First-principles data

hybrid DFT (HSE06) predicts that triclinic TaHfTeI7 (space group P-1, No. 2) has a calculated band gap of 0.65 eV.
DFT (PBE) gives orthorhombic IrUSi (space group Pnma, No. 62) an energy of formation of -0.70 eV per atom.
DFT (PBE) gives cubic Fe2W (space group Fd-3m, No. 227) a largest atomic moment of 1.29 μB, a magnetisation of 0.76 T, a size of the spin polarisation at Fermi level of 10 % and a lead of parallel spins over the best other order of 20 meV per magnetic atom.
r2SCAN+U predicts that tetragonal CrSrO3 (space group P4/mmm, No. 123) has a volume of 11.1 Å³ per atom.
DFT (PBE) predicts that monoclinic RuLuSr2O6 (space group P21/c, No. 14) has a density of 6.66 g/cm³, an energy above competing phases of -22 meV/atom and a cohesive energy of 5.74 eV/atom.
an optimally tuned hybrid with spin-orbit coupling gives orthorhombic TaCs3S4 (space group Pnma, No. 62) a calculated band gap of 4.91 eV.
PBEsol+DMFT at 600 K, paramagnetic predicts that monoclinic CrBr2 (space group C2/m, No. 12) (double counting: following, kelvin: 600) has a gap of the paramagnet by DMFT of 1.4 eV, a paramagnet's largest lasting local moment along one axis by DMFT of 4.0 μB and a largest instantaneous local moment along one axis by DMFT of 4.05 μB.
r2SCAN+U predicts that CoMn2O5(OH) (space group Pmn21) has a volume of 8.3 Å³ per atom.
DFT (r2SCAN) gives tetragonal GaSrBO4 (space group I-4, No. 82) a volume of 12.2 Å³ per atom. Experimentally, GaSrBO4 (Pccn) has a volume of 14.18 Å³/atom (diffraction).
r2SCAN+U, fully quasi-harmonic gives cubic MoNaCs2F6 (space group Fm-3m, No. 225) a mean linear thermal expansion at 300 K in the full quasi-harmonic approximation by r2SCAN+U of 35.3 10⁻⁶/K.
DFT (PBE) gives orthorhombic TiKF5 (space group C2221, No. 20) a net moment of 0.00 μB per atom.
r2SCAN+rVV10 predicts that rhombohedral BiBO3 (space group R3m, No. 160) has an energy of formation of -2.00 eV per atom.